ZnMn3O7 (R-3): calculated and measured properties

Lattice constant c
- calculated, PBE+U: 14.53 Å
- calculated, GGA-PBEsol: 14.31 Å
- expt.: 14.22 Å (X-ray diffraction)

Lattice constant a
- calculated, PBE+U: 7.696 Å
- calculated, GGA-PBEsol: 7.507 Å
- expt.: 7.55 Å (X-ray diffraction)